## TaVCSi (#160)
MACE-MPA-0 (machine-learned potential) results
bulk modulus B0: 176 GPa

## SnSeTe, atomically thin sheet
rSCAN results
remark: doubtful
electron affinity (EA): 5.66 eV

## Co2Y3Si2 (#57)
PBE results
unit cell dimension a: 5.548 Å
lattice constant b: 7.605 Å
c-axis length: 12.56 Å

## MgCdSTe (#160)
PBE results
electron effective mass m*: 0.14 m0

## InCuNiSn (Pmm2)
PBE results
density of states within about 0.2 eV of the Fermi energy: 0.340 states/eV per atom

## W2S3Se (Pmc21)
PET-OMAD-S+D3(BJ) (machine-learned potential) results
energy per atom referenced to the Pmn21 atomic arrangement: -1.132 meV per atom

## rhombohedral KNbO3 (R3m)
BLYP results
remark: doubtful: it includes the strain energy of another functional's geometry
E_form: -2.55 eV atom⁻¹
experiment: KNbO3 (orthorhombic perovskite, Amm2): formation enthalpy = -1336 kJ/mol, or -2.769 eV/atom (powder, 298 K, oxide melt solution calorimetry with thermochemical cycle)

## Ti2NiCuO6 (#146)
PBE results
volume: 10.3 Å³/atom